DFT results

PW91 predicts that orthorhombic AlAs<sub>3</sub>GaIn<sub>2</sub>Sb (Pmm2) (ε_[010] = -2%, uniaxial) has a strain-induced change in total energy of 2.685 meV/atom and a uniaxial stress (+ tensile, − compressive) of -1.558 GPa.
DFT-PBEsol gives manganese titanate-I (ε_[0001] = +2%, uniaxial) (remark: doubtful) an effective mass of electrons of 2.25 m₀.
DFT-r2SCAN gives orthorhombic ordered Sn<sub>0.5</sub>Ge<sub>0.5</sub>O<sub>2</sub> (Cmmm) (+2.4% [010] uniaxial strain, lateral dimensions fixed) (remark: without LO-TO splitting) a top zone-centre optical mode of 781 cm-1.
DFT-r2SCAN predicts that FeCo3 (Pm-3m) has an average volume per atom of 11.1 Å3/atom.
SevenNet-0 (machine-learned potential) gives monoclinic C<sub>6</sub>Si<sub>5</sub>Sn (C2) (biaxially strained by +2.4% in the (100) plane, cell otherwise fixed) a strain-induced change in total energy of 19.47 meV/atom and a mean in-plane stress (negative in compression) of 10.95 GPa.
DFT-PBE gives Ni3Ag3Al2 (R3m) (at 20 GPa) a theoretical E<sub>gap</sub> of 0.00 eV.
DFT-r2SCAN predicts that monoclinic SSe<sub>3</sub>Sn<sub>6</sub>Te<sub>2</sub> (C2/m) (biaxially strained by +2.4% in the (001) plane, cell otherwise fixed) has an average nearest-neighbor distance ⟨d<sub>NN</sub>⟩ of 3.014 angstrom, a shortest Te–neighbor distance in the first coordination shell of 3.093 angstrom and a first-shell Te bond distance (max.) of 3.303 angstrom.
PBE+D3(BJ) gives Zn2HgSeTe2 (P3m1) (remark: doubtful: it includes the strain energy of another functional's geometry) an E<sub>f</sub> of -0.29 eV/atom.
PBE+D3(BJ) predicts that NaI (Fm-3m) (at 1.5 GPa) has an average volume per atom of 30.6 Å3/atom. Experiment gives NaI (Fm-3m) at ambient pressure a volume of 33.90 Å³/atom (diffraction).
DFT-r2SCAN predicts that monoclinic F<sub>3</sub>La<sub>2</sub>N<sub>3</sub>Sc<sub>2</sub> (Pm) has an E<sub>f</sub> of -2.75 eV/atom.
PET-OMAD-S (machine-learned potential) gives δ′-NbN (P63/mmc) (+2% uniaxial strain along [0001], other dimensions held) a strain-induced change in total energy of 6.714 meV/atom and a uniaxial stress (+ tensile, − compressive) of 10.54 GPa.
DFT-PBEsol predicts that rhombohedral AgNbS<sub>3</sub> (R3c) (+3.6% [1-100] uniaxial strain, lateral dimensions fixed) has a strain-induced change in total energy of 9.235 meV/atom and a uniaxial stress (+ tensile, − compressive) of 3.959 GPa.
DFT (LDA) predicts that hexagonal AuInTe<sub>2</sub> (P-6m2) (external pressure of 2 GPa) (remark: doubtful) has a first-shell Au bond distance (max.) of 2.938 angstrom.
DFT (LDA) gives FeCoNi2 (Cm) (+1% biaxial strain in the (001) plane) an average volume per atom of 10.3 Å3/atom.
SevenNet-l3i5 (machine-learned potential) gives monoclinic O<sub>7</sub>Sc<sub>2</sub>SiSn (Cm) an E<sub>f</sub> of -2.76 eV/atom.
DFT-PBE gives GeSi2 (Cm) (remark: doubtful) an effective mass of electrons of 0.25 m₀.
DFT-PBE gives BeSc2P2Te (P-6m2) (on the lattice of BeSc2P2Se) an average nearest-neighbor distance ⟨d<sub>NN</sub>⟩ of 2.320 angstrom and a mean Te-site bond distance (CN = 6) of 2.980 angstrom.
GW (G0W0 from PBE) predicts that zincblende boron phosphide (ε_[111] = -0.5%, uniaxial) has a theoretical direct gap E<sub>g</sub>,dir of 4.270 eV. In experiments on BP (F-43m), the smallest direct gap is 4.25 eV (film, photo- and electroreflectance).
DFT (LDA) predicts that tetragonal diplatinum silicide has a density of states within about 0.2 eV of the Fermi energy of 0.243 states/eV per atom and a ⟨v<sub>F</sub>⟩ of 10.73 10⁵ m/s.
MS2 predicts that cubic Hf<sub>3</sub>P<sub>4</sub> (I-43d) has a density of states within about 0.4 eV of the Fermi energy of 0.140 states/eV per atom.
DFT-PBE gives rhombohedral CuNbO<sub>3</sub> (R-3c) an effective mass of electrons of 0.52 m₀.
DFT-PBEsol gives tetragonal O<sub>2</sub>PbRuS (P4/mmm) (remark: doubtful) a max. atomic spin moment m<sub>s</sub> of 0.001 μB.
DFT-PBEsol predicts that tetragonal LaNiO<sub>4</sub>Sc (I4mm) has an E<sub>f</sub> of -2.54 eV/atom.
DFT (LDA) predicts that ZrGeO4 (Cmmm) has a harmonic average of the effective mass of holes over crystal directions of 1.728 m₀.
DFT-r2SCAN gives trigonal Tl<sub>4</sub>V<sub>2</sub>O<sub>7</sub> (thallium pyrovanadate) (P-3m1) (ε_[1-100] = -1%, uniaxial) a theoretical E<sub>gap</sub> of 2.81 eV.
DFT-r2SCAN gives ZrO2 (P42/nmc) (at 6 GPa) an average volume per atom of 11.0 Å3/atom. Measurements on ZrO2 (P42/nmc) at ambient pressure find a volume of 11.13 Å³/atom (diffraction).
MACE-MPA-0 (machine-learned potential) gives ZrMoN2 (P-6m2) a B<sub>0</sub> of 269 GPa.
MACE-MPA-0 (machine-learned potential) gives tetragonal AsLiMn (P4/nmm) an average volume per atom of 14.9 Å3/atom.
rev-vdW-DF2 gives Sn4C3Ge (P3m1) an E<sub>f</sub> of 0.75 eV/atom.
RPBE predicts that trigonal ordered Si<sub>0.5</sub>Sn<sub>0.5</sub> (P-3m1) has a ⟨v<sub>F</sub>⟩ of 4.061 10⁵ m/s.
DFT-PBE predicts that Ba2Ta2O7 (Imma) has an average volume per atom of 15.1 Å3/atom.
DFT-PBE gives Li6TeO6 (R-3) an average volume per atom of 10.2 Å3/atom. When it is measured, the volume is 9.70 Å³/atom (diffraction).